DFT results

Crystal; Symmetry; Method; Remark; Result; experiment
As2 Cs1 Mn1 Na1 O6; No. 7; r2SCAN+U; -; "calculated minimum direct band gap 3.12 eV; calculated band-gap energy (incl. SOC) 3.03 eV"; -
O7 Sb2 Si2; No. 2; DFT-HSE06; -; calculated minimum direct band gap 5.15 eV; -
La2WN4; Aea2; DFT-HSE06; -; "calculated minimum direct band gap 1.85 eV; calculated band-gap energy (incl. SOC) 1.53 eV"; -
Ca2 S1 Te1; No. 194; DFT-HSE06; -; "calculated minimum direct band gap 3.09 eV; calculated band-gap energy (incl. SOC) 1.85 eV"; -
Bi1 Ca1 O6 Sr1 Ta1; No. 4; DFT-HSE06; -; "calculated minimum direct band gap 4.75 eV; calculated band-gap energy (incl. SOC) 4.01 eV"; -
F7 Pb2 Sb1; No. 36; DFT-HSE06; -; calculated minimum direct band gap 5.74 eV; -
RbKNaTlF6; P21; DFT-HSE06; -; "calculated minimum direct band gap 5.72 eV; calculated band-gap energy (incl. SOC) 5.59 eV"; -
O7 Ti1 V2; No. 15; DFT-HSE06; -; calculated minimum direct band gap 3.70 eV; -
LiSrYMg3N4; P21/m; DFT-HSE06; -; "calculated minimum direct band gap 2.97 eV; calculated band-gap energy (incl. SOC) 2.94 eV"; -
Ba9 Ni4 O27 Sn5; No. 8; DFT-HSE06; -; "calculated minimum direct band gap 3.37 eV; calculated band-gap energy (incl. SOC) 3.30 eV"; -
Cd1 Li1 Na1 Si1 Te4; No. 82; HSE06+D3; -; "calculated minimum direct band gap 2.79 eV; calculated band-gap energy (incl. SOC) 2.02 eV; density 4.70 g/cm^3; energy relative to the most stable decomposition products 35 meV/atom"; -
LiMg2Zn3Be3ScSe10; Pm; DFT-HSE06; -; calculated minimum direct band gap 2.54 eV; -
Ge1 Nd1 O8 Ta1 Th1; No. 82; DFT-HSE06; 4f levels left out; calculated minimum direct band gap 6.06 eV; -
O11 Ta2 Te2; No. 62; DFT-HSE06; -; calculated minimum direct band gap 2.91 eV; -
As4 Cd1 Mg1 Sn2; No. 82; DFT-HSE06; -; "calculated minimum direct band gap 0.78 eV; calculated band-gap energy (incl. SOC) 0.69 eV"; -
Si6N7; P6/m; DFT-HSE06; -; calculated minimum direct band gap 4.07 eV; -
aluminum monotelluride; No. 187; HSE06+D3; -; "calculated minimum direct band gap 2.51 eV; calculated band-gap energy (incl. SOC) 1.13 eV; density 4.37 g/cm^3; energy relative to the most stable decomposition products 16 meV/atom"; -
Ca10 O25 V6; No. 174; DFT-HSE06; -; calculated minimum direct band gap 3.81 eV; -
germanium arsenide; No. 12; r2SCANh; -; "calculated minimum direct band gap 1.89 eV; calculated band-gap energy (incl. SOC) 1.60 eV; density 4.71 g/cm^3; energy relative to the most stable decomposition products 11 meV/atom"; "GeAs (monoclinic layered, C2/m): band gap 0.8 eV (single crystal, 77 K, scanning tunnelling spectroscopy); GeAs (tetragonal high-pressure phase (distorted NaCl), quenched, I4mm): density 6.1 g/cm³ (X-ray density)"
Cu2 Li2 Si1 Te4; No. 62; DFT-HSE06; -; calculated minimum direct band gap 1.52 eV; -
As2 Ga1 In1; No. 112; DFT-HSE06; -; "calculated minimum direct band gap 0.78 eV; calculated band-gap energy (incl. SOC) 0.67 eV"; Ga0.5In0.5As (alloy, F-43m): band gap 0.81 eV
S6 Ta2 Zn1; No. 162; r2SCAN+D4; -; calculated minimum direct band gap 1.06 eV; -
Ag1 O8 Pd6 Y1; No. 200; DFT-HSE06; -; "calculated minimum direct band gap 0.52 eV; calculated band-gap energy (incl. SOC) 0.44 eV"; -
Ca4 Cd4 Sb4 Sr3 Te5; No. 166; r2SCAN+rVV10; -; calculated minimum direct band gap 0.99 eV; -
tetragonal bismuth oxychloride; No. 129; DFT-r2SCAN; -; calculated minimum direct band gap 3.43 eV; smallest direct gap 3.5 eV (298 K, optical absorption)
tetragonal CaTiO3; I4/mcm; DFT-HSE06; -; calculated minimum direct band gap 3.89 eV; CaTiO3 (orthorhombic perovskite, Pnma): smallest direct gap 3.5 eV (Gamma-Gamma, approximate)
Hg1 O1 S1; No. 40; DFT-HSE06; -; calculated minimum direct band gap 3.00 eV; -
Cu1 F14 In2 Sb1; No. 2; HSE06+D3; -; "calculated minimum direct band gap 2.85 eV; calculated band-gap energy (incl. SOC) 2.84 eV; density 4.31 g/cm^3; energy relative to the most stable decomposition products 25 meV/atom"; -
Ca2FeAlO5; Ima2; r2SCAN+U; -; calculated minimum direct band gap 2.59 eV; -
As1 Br2 O18 Pb4 Sb5; No. 143; HSE06+D3; -; "calculated minimum direct band gap 3.13 eV; calculated band-gap energy (incl. SOC) 2.62 eV; density 6.72 g/cm^3; energy relative to the most stable decomposition products 37 meV/atom"; -
O6 Si1 Zr2; No. 88; DFT-HSE06; -; "calculated minimum direct band gap 5.70 eV; calculated band-gap energy (incl. SOC) 5.62 eV"; -
Cs2 H2 S1 Se1; No. 6; DFT-HSE06; -; "calculated minimum direct band gap 3.97 eV; calculated band-gap energy (incl. SOC) 3.84 eV"; -